DFT results

In the lab, unstrained RbYS2 (R-3m) shows a volume of 26.95 Å³/atom (302 K, diffraction). We ran DFT-HSE06 on RbYS2 (space group P63/mmc) (+1.5% biaxial strain in the (10-10) plane) and found that its volume is 27.9 Å³ per atom.